Calculated properties

Calculations on Hf4Ti2SiGeO16 (P-4m2) with DFT-r2SCAN yield a computed E_gap of 4.3 eV.

With HSE06@PBE, we obtain for tetragonal Pb2BiTaO6 (I4/m, No. 87) a computed E_gap of 2.2 eV.

With GW (G0W0@PBE), we obtain for B1 NaH a computed E_gap of 6.1 eV.

Calculations on monoclinic ordered PbS0.875Se0.125 (P2/m, No. 10) (biaxially strained by -0.75% in the (001) plane) with DFT-HSE06 yield a computed E_gap of 0.8 eV.

With HSE06@PBE, we obtain for cubic Hf5SiN8 (F-43m, No. 216) a computed E_gap of 2.2 eV.

Experiment gives CdS (F-43m) a band gap of 2.4 eV (sphalerite). Calculations on zinc-blende CdS with DFT-PBE yield a computed E_gap of 1.0 eV.

With HSE06@PBE, we obtain for Mg2AsBr (R3m) (at 6 GPa) a computed E_gap of 1.0 eV.

With GW (G0W0@LDA), we obtain for trigonal BaMg2Bi2 (P-3m1, No. 164) (+1.2% uniaxial strain parallel to [0001]) a computed E_gap of 1.1 eV.

With HSE06@PBE, we obtain for tetragonal CsRbMgSe2 (P-4m2, No. 115) a computed E_gap of 2.3 eV.

Calculations on trigonal WMoSe3Te (P3m1, No. 156) (uniaxial strain ∥ [1-100]: -2.25%, transverse dimensions constant) with HSE06@PBE yield a computed E_gap of 1.1 eV.

As measured, unstrained GeO2 (rutile, P42/mnm) has a band gap of 4.6 eV. Calculations on rutile GeO2 (P42/mnm) (-1.2% biaxial strain in the (001) plane) with GW (G0W0@PBE) yield a computed E_gap of 3.8 eV.

With rSCAN, we obtain for trigonal Ti2Nb3VN6 (P3m1, No. 156) a computed E_gap of 0.0 eV.

When In0.5Ga0.5N (alloy, wurtzite, P63mc) is measured, the band gap is 1.75 eV (film, 295 K, optical absorption). With GLLB-SC, we obtain for trigonal ordered In0.5Ga0.5N (P3m1, No. 156) a computed E_gap of 1.1 eV.

With LAK, we obtain for AgCoO2 (P4/mmm) (remark: not the ground state) a computed E_gap of 0.0 eV.

Calculations on Sc2Ge2Te5 (P-3m1) with rev-vdW-DF2 yield a computed E_gap of 0.6 eV.

With DFT-HSE06, we obtain for KLaHf2O6 (P4/mmm) a computed E_gap of 5.0 eV.

Calculations on trigonal Sc2Ge2S5 (P-3m1, No. 164) with B3LYP yield a computed E_gap of 2.0 eV.

Calculations on tetragonal CuHg3 (I4/mmm, No. 139) with DFT-PBE yield a computed E_gap of 0.0 eV.

Experiment gives unstrained GaN (wurtzite, P63mc) a band gap of 3.4 eV (optical). Calculations on wurtzite GaN (P63mc) (-1.5% biaxial strain in the (0001) plane) with GW (G0W0@PBE) yield a computed E_gap of 3.0 eV.

Calculations on a sheet of SnMgO2 with DFT-PBE yield a computed E_gap of 2.5 eV.

With DFT-r2SCAN, we obtain for cubic TiCd (Pm-3m, No. 221) a computed E_gap of 0.0 eV.

Calculations on an ultrathin sheet of ScSbSeTe2 with revTPSS yield a computed E_gap of 0.8 eV.

Calculations on Pb2TiSnO6 (Pmm2) with GW (G0W0@PBEsol) yield a computed E_gap of 3.7 eV.

With r²SCAN+D4, we obtain for Cd4SeS3 (P-43m) a computed E_gap of 1.4 eV.

Calculations on rhombohedral Ge7S3Se4 (R3m, No. 160) (R3m site ordering, fraction of unlike pairs = 14%) with DFT-PBE yield a computed E_gap of 0.5 eV.

As measured, SiC (F-43m) has a band gap of 2.2 eV (3C, 298 K). Calculations on 3C-SiC with DFT (LDA) yield a computed E_gap of 1.3 eV.

With PBE0, we obtain for monoclinic ScYAl4N6 (Cm, No. 8) a computed E_gap of 4.6 eV.

With PBE+D3(BJ), we obtain for monoclinic ordered AlP0.5As0.5 (Cm, No. 8) a computed E_gap of 1.4 eV.

Calculations on trigonal Al2Ga2N3As (P3m1, No. 156) with r²SCAN+rVV10 yield a computed E_gap of 0.0 eV.

As measured, MgF2 (P42/mnm) has an optical gap of 11.8 eV (single crystal, approximate one-photon absorption edge). Calculations on MgF2 (P63/mmc) with HSE06@PBE yield a computed E_gap of 7.9 eV.

As measured, unstrained ZrO2 (P21/c) has a band gap of 5.5 eV. Calculations on monoclinic ZrO2 (P21/c) (-1.5% biaxial strain in the (010) plane) with PW91 yield a computed E_gap of 3.6 eV.

Calculations on Y3Si6N11 (P4bm) (at 3 GPa) with HSE06@PBE yield a computed E_gap of 4.4 eV.